half-Heusler ZrCoSb (space group F$\bar{4}$3m, #216); HSE06+D3; E$_{form}$ -0.78 eV per atom
C15 ZrMo$_2$; r²SCAN, at 300 K with vibrations; volume per atom 18.4 Å3/atom [expt.: volume 18.15 Å³/atom (diffraction)]
calcite-type manganese carbonate; rVV10; E$_{form}$ -1.52 eV per atom [expt.: formation enthalpy -894.1 kJ/mol (hexagonal)]
1T-PtS$_2$ (space group P$\bar{3}$m1, #164); revPBE+D3; volume per atom 16.4 Å3/atom [expt.: volume 18.26 Å³/atom (diffraction)]
HoPt$_3$ (space group Pm$\bar{3}$m, #221); revTPSS; unit cell dimension a 4.049 Å [expt.: a = 4.058 Å (ordered Cu3Au type)]
HgSb$_4$S$_8$ (space group C2/c, #15); PBE0; E$_{form}$ -0.25 eV per atom
rock-salt ThN; PBEsol; unit cell dimension a 5.128 Å [expt.: a = 5.167 Å (X-ray diffraction)]
CeMoO$_4$Cl (space group Pc, #7); r²SCAN+D3 (remark: D3 may have made this false); unit cell dimension a 9.529 Å; unit-cell parameter b 5.800 Å; unit-cell edge length c 7.872 Å; β 90.03 deg